Calculated properties

We ran HSE06+D3 on NbWS₃Cl (P3m1, trigonal) and found that its volume is 17 Å³/atom.

When Ti2PTeS (R3m) is calculated with r2SCAN+D3, the volume is 19 Å³/atom.

When Li₅Be₄Mo₈Si₁₂N₃₂ (C2/m, monoclinic) is calculated with r2SCAN+rVV10, the volume is 10 Å³/atom.

When MoCoP (P-62m) is calculated with r2SCAN meta-GGA, the volume is 12 Å³/atom.

When Cs12Zn5GeSe12 (P1) is calculated with r2SCAN+rVV10, the volume is 36 Å³/atom.

When BaLaPd₄GeSi₃ (P2₁/m, monoclinic) is calculated with DFT (PBEsol), the volume is 19 Å³/atom.

When α-niobium oxyphosphate is calculated with r2SCAN+rVV10, the volume is 12 Å³/atom. Measurements on it find a volume of 11.97 Å³/atom (298 K, diffraction).

When Ga₁₂O₁₇ (C2/m, monoclinic) is calculated with r2SCAN meta-GGA, the volume is 11 Å³/atom.